Calculated properties

Crystal	Symmetry	Case	lab value	Functional	Remark	top zone-centre optical mode [cm⁻¹]
ordered MgS₀.₁₂₅Se₀.₅Te₀.₃₇₅	P3m1	-	-	PET-OMat-S (machine-learned potential)	without LO-TO splitting	362
CrTi4NbN6	P-3m1	-	-	PET-OMat-S (machine-learned potential)	without LO-TO splitting	567
NbHfC₂	P6̄m2	-	-	MACE-MPA-0 (machine-learned potential)	without LO-TO splitting	608
Ir4GeSi3	R3	-	-	MACE-MPA-0 (machine-learned potential)	without LO-TO splitting	320
BiSbS₃	-	two-dimensional crystal, both in-plane lattice constants changed by +1.6%	-	DFT (LDA)	without LO-TO splitting	271
ScInN2	Pmn21	+0.8% uniaxial strain along [001]	-	DFT (r2SCAN)	without LO-TO splitting	626
CuAu-ordered In₀.₅Ga₀.₅P	-	-	In0.5Ga0.5P (alloy, F-43m): highest zone-centre phonon = 372 cm⁻¹ (infrared transmission)	r2SCAN+rVV10+SOC	without LO-TO splitting	349
wurtzite cadmium telluride	P6₃mc	(0001)-plane biaxial strain: +1.6%	unstrained CdTe (F-43m): highest zone-centre phonon = 141 cm⁻¹ (Raman scattering)	Stillinger-Weber (force field)	without LO-TO splitting	167
Mo3W5N8	P-3m1	-	-	PET-OMat-S (machine-learned potential)	doubtful: the cells may differ in a second way, such as a distortion that only some of them made, so their differences needn't come from the stated change; without LO-TO splitting	618
HfTaBa₂O₆	P4/mmm	-	-	MACE-MPA-0 (machine-learned potential)	without LO-TO splitting	575
TaBiCa₂O₆	Pmm2	-	-	DFT (PBEsol)	without LO-TO splitting	798
PbGeSi₁₄	P4̄2m	-	-	PET-MAD-S 1.6 (machine-learned potential)	without LO-TO splitting	496
cubic BAs	F-43m	-	highest zone-centre phonon = 698 cm⁻¹ (zinc blende, single crystal, 294 K, Raman spectroscopy)	PET-OMat-S (machine-learned potential)	without LO-TO splitting	686
GeSi4C5	P3m1	-	-	PET-OMat-S (machine-learned potential)	without LO-TO splitting	903
GeSi3	Pmc21	+6.75% shear strain between [001] and [100]	Si0.75Ge0.25 (diamond-type random alloy, Fd-3m): highest zone-centre phonon = 502 cm⁻¹ (film, 300 K, Raman scattering)	DFT (LDA)	without LO-TO splitting	498
BiMnO3	R3	-	BiMnO3 (monoclinic distorted perovskite, C2/c): highest zone-centre phonon = 635 cm⁻¹ (single crystal, 300 K, Raman)	PET-OMat-S (machine-learned potential)	not the ground state; without LO-TO splitting	494
AgAu₂Sb	P6̄m2	-	-	PET-OMat-S (machine-learned potential)	without LO-TO splitting	151
ordered CdSe₀.₅Te₀.₅	Pmn2₁	-	-	SevenNet-0 (machine-learned potential)	without LO-TO splitting	161
ordered Sn₀.₂₅Si₀.₂₅Ge₀.₅	P3m1	-	-	DFT (LDA)	without LO-TO splitting	355
Pt₂CoFe₂	I4mm	-	-	PET-OMat-S (machine-learned potential)	without LO-TO splitting	263
SnSiO4	Cmmm	+1.2% biaxial strain in the (010) plane	-	MACE-MPA-0 (machine-learned potential)	without LO-TO splitting	802
WTaN₂	Pmm2	(010)-plane biaxial strain: +1%	-	PET-OMat-S (machine-learned potential)	without LO-TO splitting	573
PdHgO₂	Pmna	-	-	SevenNet-0 (machine-learned potential)	without LO-TO splitting	518
ordered HfSn₀.₅Si₀.₅O₄	Pmmm	-	-	SevenNet-0 (machine-learned potential)	without LO-TO splitting	820
InCu₃	Pm3̄m	-	-	DFT (PBEsol)	without LO-TO splitting	213
theta-Al2O3	C2/m	+3% biaxial strain in the (001) plane, other dimensions held	unstrained Al2O3 (corundum, R-3c): highest zone-centre phonon = 751 cm⁻¹ (ceramic, Raman backscattering)	rigid-ion Morse (force field)	without LO-TO splitting	877
rutile GeO2	P42/mnm	-	highest zone-centre phonon = 873 cm⁻¹ (rutile-type, 300 K, micro-Raman spectroscopy)	DFT (r2SCAN)	without LO-TO splitting	855
wurtzite gallium(III) phosphide	-	(101̄0)-plane biaxial strain: +1%	unstrained GaP (F-43m): highest zone-centre phonon = 364.8 cm⁻¹ (far-infrared ellipsometry)	CHGNet 0.3.0 (machine-learned potential)	without LO-TO splitting	231
ordered In₀.₅Ga₀.₅Se	P3̄m1	(0001)-plane biaxial strain: -2.4%	-	PBE+D3(BJ)	without LO-TO splitting	274
wurtzite aluminum arsenide	-	uniaxially strained by +1.5% along [11̄00], zero transverse strain	unstrained AlAs (zinc blende, F-43m): highest zone-centre phonon = 363 cm⁻¹ (Raman)	DFT (PBE)	without LO-TO splitting	345
PbGeO₄	Cmmm	-	-	DFT (PBE)	without LO-TO splitting	672
Na3As	Fm-3m	-1.5% uniaxial strain along [110]	-	PBE+D3	without LO-TO splitting	186